{"formula": "monoclinic Ti2GeO6", "sg": "C2, #5", "xc": "an optimally tuned hybrid (PBE-based, with a spin-orbit correction)", "calculated direct–fundamental bandgap difference (optimally tuned hybrid functional) [eV]": 0.04}
{"formula": "orthorhombic ordered Sr0.5Ca0.5Fe2As2", "sg": "Cmmm, #65", "xc": "r²SCAN", "heat of formation [eV/atom]": -0.61}
{"formula": "triclinic ClF", "sg": "P1, #1", "case": "ISPIN = 1", "xc": "r2SCAN+rVV10", "calculated electronic band gap [eV]": 2.64}
{"formula": "Pd2Sn4Bi3", "sg": "R-3m", "xc": "r²SCAN", "heat of formation [eV/atom]": -0.16}
{"formula": "tetragonal LuSF", "sg": "P4/nmm, #129", "xc": "r²SCAN", "calculated density [g/cm^3]": 8.17, "decomposition energy (negative if stable) [meV atom⁻¹]": 23, "cohesive energy Ec [eV/atom]": 5.94, "lab value": "LuSF (hexagonal β, P63/mmc): density 6.73 g/cm³ (X-ray density)"}
{"formula": "tetragonal BeSnF4", "sg": "P4/n, #85", "xc": "rev-vdW-DF2", "atomic volume [A^3/atom]": 13.2}
{"formula": "Ba2NiTeO6", "sg": "Fm-3m", "xc": "r²SCAN", "calculated density [g/cm^3]": 6.94, "decomposition energy (negative if stable) [meV atom⁻¹]": 12, "cohesive energy Ec [eV/atom]": 4.91}
{"formula": "Li7P5", "sg": "Cm", "xc": "LAK", "calculated smallest direct gap [eV]": 1.52}
{"formula": "tetragonal Cs2BaPa2O7", "sg": "I4/mmm, #139", "xc": "r²SCAN", "heat of formation [eV/atom]": -3.30}
{"formula": "orthorhombic CrB", "xc": "PBE", "B0 [GPa]": 301, "lab value": "bulk modulus 269 GPa (powder, X-ray diffraction under hydrostatic compression)"}
{"formula": "monoclinic Pb3TeO6", "sg": "C2/m, #12", "xc": "r²SCAN", "heat of formation [eV/atom]": -1.22}
{"formula": "monoclinic K2NiO3", "sg": "C2/c, #15", "xc": "r²SCAN", "heat of formation [eV/atom]": -1.26}
{"formula": "CsLi3TiS4", "sg": "R3m", "xc": "r2SCANh", "calculated electronic band gap [eV]": 3.91}
{"formula": "tetragonal CdSbO2F", "sg": "P4/nmm, #129", "xc": "r²SCAN", "modulus of rigidity (G) [GPa]": 33, "tensile modulus [GPa]": 83}
{"formula": "cubic KTl2Cl6", "sg": "Fd-3m, #227", "xc": "r2SCAN+rVV10", "calculated density [g/cm^3]": 3.30, "decomposition energy (negative if stable) [meV atom⁻¹]": 178, "cohesive energy Ec [eV/atom]": 2.60, "D(EF) [per eV per atom]": 0.07}
{"formula": "B4Se5S", "sg": "P21/m", "xc": "r2SCAN+rVV10", "magnetization M [μB/atom]": 0.00}
{"formula": "rhombohedral MgTi2B2N2", "sg": "R-3m, #166", "xc": "PBE", "B0 [GPa]": 216}
{"formula": "orthorhombic Gd3LuS6", "sg": "Pmma, #51", "xc": "r2SCAN+rVV10", "heat of formation [eV/atom]": -2.36}
{"formula": "orthorhombic Ba3GaS4Cl", "sg": "Pnma, #62", "xc": "HSE06 under pressure (with r2SCAN+rVV10's cells and pressures)", "dE_g/d ln V of the lowest direct gap (HSE06) [eV]": 0.05}
{"formula": "MnHfN2", "sg": "I41/amd", "xc": "r2SCAN+rVV10", "magnetization M [μB/atom]": 1.11}
{"formula": "Cs2AgAuS2", "sg": "Pmma", "xc": "r²SCAN", "heat of formation [eV/atom]": -0.86}
{"formula": "cubic TlPdCrF6", "sg": "F-43m, #216", "xc": "r2SCAN+U", "calculated density [g/cm^3]": 5.74, "decomposition energy (negative if stable) [meV atom⁻¹]": 46}
{"formula": "orthorhombic CoRhAs", "sg": "Pnma, #62", "xc": "r²SCAN", "magnetization M [μB/atom]": 0.28}
{"formula": "cubic Cs2YIO6", "sg": "Fm-3m, #225", "xc": "PBE", "heat of formation [eV/atom]": -1.49}
{"formula": "trigonal CsBa2InPa2O9", "sg": "P-3m1, #164", "case": "temperature: 300", "xc": "self-consistent phonons (a learned potential corrected by PBEsol, on DFT's structure as the potential relaxed it when warm)", "lowest static phonon frequency in the superlattice at 300 K (SCPH, PBEsol-corrected potential) [cm^-1]": -18, "lowest static phonon frequency among modes that double the unit cell at 300 K from SCPH using a potential corrected to PBEsol [cm^-1]": -18, "static frequency of the lowest zone-center optical phonon at 300 K (SCPH, PBEsol-corrected potential) [cm^-1]": 52, "anharmonicity measure σ at 300 K (SCPH, PBEsol-corrected potential)": 0.26, "SCPH volume V at T = 300 K using an interatomic potential corrected to PBEsol [A^3/atom]": 16.49, "lowest dynamically stable temperature from SCPH with a PBEsol-corrected potential [K]": 350}
{"formula": "orthorhombic BaPrNiO4", "sg": "Cmmm, #65", "xc": "r²SCAN", "atomic volume [A^3/atom]": 13.6}
{"formula": "orthorhombic K2BaWO5", "sg": "Imm2, #44", "xc": "r²SCAN", "heat of formation [eV/atom]": -2.48}
{"formula": "cubic Li4TiS4", "sg": "P-43m, #215", "xc": "HSEsol", "calculated electronic band gap [eV]": 3.56}
{"formula": "tetragonal SiAs2O5", "sg": "P-42_1m, #113", "xc": "r2SCAN+rVV10", "exfoliation energy [meV/Å²]": 8.9}
{"formula": "tetragonal NpGa6", "sg": "P4bm, #100", "xc": "r²SCAN", "magnetization M [μB/atom]": 0.00}
{"formula": "orthorhombic Nb2ZnBi2", "sg": "Immm, #71", "xc": "PBE", "atomic volume [A^3/atom]": 22.1}
{"formula": "CsYI3", "sg": "P63/mmc", "xc": "r2SCAN+rVV10", "heat of formation [eV/atom]": -1.55}